Computed values

We ran GGA-PBE on CrPbO4 (Cmmm) and found that its magnetic moment is 0.33 μB per atom.
In experiments on CuGaTe2 (I-42d), a = 6.013, c = 11.92 Å (chalcopyrite) and the density is 5.99 g/cm³ (chalcopyrite). When chalcopyrite copper gallium telluride is calculated with GGA-PBEsol, the lattice parameter along the a axis is 5.988 angstrom, the lattice parameter c is 11.96 angstrom, the D_calc is 6.018 g/cm^3 and the mean distance to the closest neighbouring atom is 2.567 angstrom.
We ran GGA-PBEsol on a sheet of Mo4SSeTe6 (-1.5% biaxial strain in its plane) (remark: doubtful) and found that its work function is 4.70 eV.
We ran r²SCAN+D3(BJ) on ordered In0.75Ga0.25Te0.5Se0.5 (No. 156) (-2% uniaxial strain along [1-100]) and found that its hole conductivity effective mass (directional harmonic mean) is 0.239 mₑ, its ΔE vs. the undeformed cell is 2.439 meV/atom and its stress along the uniaxial loading direction (positive for tension) is -1.224 GPa.
We ran GGA-PBE on Mo6NiTe8 (R-3) (remark: doubtful: it includes the strain energy of another functional's geometry) and found that its formation energy is -0.14 eV atom⁻¹.
When Ti2CrPt (Fm-3m) (on the lattice of Ti2MoPt) is calculated with GGA-PBEsol (remark: doubtful), the electronic DOS in a window of about ±0.2 eV centered on the Fermi energy is 0.356 states/eV per atom.
We ran GGA-PBEsol on NaLiSe2 (P-3m1) (remark: doubtful: the gap is so narrow that the bands may be inverted) and found that its average electron effective mass is 0.19 mₑ.
We ran GGA-PBEsol on CsKAgBiBr6 (No. 216) (+2.25% biaxial strain in the (110) plane) and found that its average electron effective mass is 0.28 mₑ.
We ran LDA on Ga2TeSe (R3m) (-2% biaxial strain in the (0001) plane) and found that its lowest Γ-point phonon frequency excluding acoustic modes (imaginary reported as negative) is 50.70 1/cm.
When Sr2TiZrO6 (P4/mmm) is calculated with SCAN, the calculated E_g (direct) is 2.523 eV.
We ran GGA-PBE on ordered CdS0.5Se0.5 (No. 8) and found that its formation energy is -0.62 eV atom⁻¹.
When AgCuAl (No. 156) is calculated with r²SCAN, the calculated VBM–CBM gap is 0.00 eV.
When TlPbI3 (Pm-3m) is calculated with GGA-PBE, the K_0 is 15 GPa.
When TiCoCu2 (No. 99) is calculated with r²SCAN, the density of states at the Fermi level is 0.454 states/eV per atom.
When Ba3Si6N2O12 (P-3) (-2% uniaxial strain along [1-100]) is calculated with GGA-PBEsol, the ΔE vs. the undeformed cell is 2.336 meV/atom and the stress along the uniaxial loading direction (positive for tension) is -2.555 GPa.
When Ag5CuSn2 (No. 6) (+0.5% uniaxial strain along [001]) is calculated with GGA-PBEsol, the lattice parameter along the a axis is 5.036 angstrom, the cell length b is 4.697 angstrom, the lattice parameter c is 5.919 angstrom, the D_calc is 9.964 g/cm^3, the mean distance to the closest neighbouring atom is 2.849 angstrom and the shortest bond length from Ag to its first coordination sphere is 2.811 angstrom.
We ran MACE-MPA-0 (machine-learned potential) on ScAu2MnO4 (No. 164) (remark: without LO-TO splitting) and found that its highest optical phonon frequency at Γ is 615 1/cm.
Experimentally, TaN (P-6m2) has a volume of 10.78 Å³/atom (diffraction). We ran r²SCAN on θ-tantalum nitride and found that its volume is 10.8 A^3/atom.
When Li4PCl (No. 166) (-1% biaxial strain in the (0001) plane) is calculated with r²SCAN0, the calculated E_g (direct) is 2.378 eV.
We ran rev-vdW-DF2 on Fe5Co3Pt2 (No. 123) and found that its calculated VBM–CBM gap is 0.00 eV.
When FeBC (No. 186) is calculated with GGA-PBE, the electronic DOS in a window of about ±0.2 eV centered on the Fermi energy is 0.427 states/eV per atom, the spin polarization near the Fermi level is -26.48 % and the maximum local spin moment is 2.523 μ_B.
In experiments on GeSe (Pnma), the volume is 22.57 Å³/atom (diffraction). We ran LDA on alpha-germanium selenide and found that its volume is 21.4 A^3/atom.
We ran GGA-PBE on Ge2Sc2S2Te3 (No. 8) (at 1.5 GPa) and found that its average electron effective mass is 0.54 mₑ.
We ran LAK on NiAuIn (No. 156) and found that its electronic DOS in a window of about ±0.2 eV centered on the Fermi energy is 0.474 states/eV per atom.
We ran GGA-PBEsol on In2B2AsSb3 (No. 25) and found that its volume is 24.0 A^3/atom.
When ordered Sn0.5Si0.5O2 (No. 3) (-2% biaxial strain in the (001) plane) is calculated with HSE03, the calculated VBM–CBM gap is 4.17 eV.
As measured, unstrained SiC (3C, F-43m) has a smallest direct gap of 6.0 eV (298 K). When 14H-silicon carbide (+0.5% biaxial strain in the (10-10) plane) is calculated with PBE+D3, the calculated E_g (direct) is 2.978 eV.
We ran GGA-PBE on rock-salt scandium bismuthide (No. 225) and found that its volume is 27.4 A^3/atom.
When PtSeTe (P3m1) (at 0.5 GPa) is calculated with r²SCAN+rVV10, the volume is 22.5 A^3/atom.
We ran GGA-PBE on ordered CsTa0.5Nb0.5O3 (No. 123) and found that its calculated VBM–CBM gap is 1.40 eV.
When Sn6SSe3Te2 (No. 12) is calculated with r²SCAN, the formation energy is -0.34 eV atom⁻¹.
We ran GGA-PBE on Sc5InN6 (P2/m) and found that its hole conductivity effective mass (directional harmonic mean) is 0.443 mₑ, its G_VRH is 135.0 GPa, its Hill-averaged Young's modulus is 328.0 GPa, its Poisson's ratio (Hill) is 0.215 and its polycrystalline P-wave velocity is 8.631 km s⁻¹.